Crystal; Symmetry; Method; Remark; net magnetic moment μ [μB per atom]; experimental value
CePt2; Fd-3m; RPBE; -; 0.3; -
C14 Laves phase NbFe2; P63/mmc; optB86b-vdW; -; 0.1; -
cobalt(II,III) oxide; Fd-3m; r2SCANh; in its own antiferromagnetic order; 0.0; -
Ti2AlC MAX phase; P63/mmc; r2SCANh; -; 0.1; -
cubic perovskite potassium manganese fluoride; -; RPBE; in its own antiferromagnetic order; 0.0; -
pyrochlore ytterbium titanate; -; PBE0; -; 0.2; -
double perovskite Ba2YbTaO6; -; r2SCANh; -; 0.1; -
β-pyrochlore KOs2O6; -; vdW-DF2; -; 0.0; -
Na2Ti2Sb2O; I4/mmm; vdW-DF2; in its own antiferromagnetic order; 0.0; -
millerite (NiS); R3m; vdW-DF2; -; 0.0; -
B20 cobalt monosilicide; -; r2SCAN meta-GGA; -; 0.0; -
perovskite RbMnF3; Pm-3m; BLYP; in its own antiferromagnetic order; 0.0; -
CeN; Fm-3m; BEEF-vdW; -; 0.4; -
α-Sm; R-3m; BEEF-vdW; 4f moments left out; 0.0; -
Sc5Ga3; P6_3/mcm; HSE06 hybrid DFT; -; 0.0; -
Fe4O5; Cmcm; revPBE; in its own antiferromagnetic order; 0.0; -
1T-nickel ditelluride; -; DFT (PBE); -; 0.0; -
cobalt niobate; Pbcn; revPBE; -; 0.3; -
niobium; -; HSEsol; -; 0.0; -
spinel cobalt chromite; Fd-3m; PBE+U; -; 0.4; saturation moment per atom = 0.0257 μB (spinel)
iseite (Mn2Mo3O8); -; optB88-vdW; -; 0.0; -
cobalt phosphorus trisulfide; C2/m; vdW-DF3-opt2; -; 0.0; -
B2 HfCo; -; RPBE; -; 0.5; -
Cu2CoSnS4; I-42m; PBE+U; in its own antiferromagnetic order; 0.0; -
MgZn2-type ScOs2; -; HSE06 hybrid DFT; -; 0.0; -
paramelaconite (Cu4O3); -; BLYP; in its own antiferromagnetic order; 0.0; -
CeRhIn5; P4/mmm; vdW-DF2; -; 0.2; -
Ba2CoWO6; Fm-3m; PBE0; -; 0.3; saturation moment per atom = 0.21 μB (in a saturating field, 1.6 K, pulsed-field magnetization)
niobium iron antimonide; F-43m; revPBE; -; 0.0; -
BaGd2CuO5; Pnma; r2SCAN0; in its own antiferromagnetic order; 0.0; -
C15 ZrZn2; Fd-3m; revPBE+D3; -; 0.3; saturation moment per atom = 0.04 μB (0 K, sample A)
strontium; Fm-3m; LAK; -; 0.0; -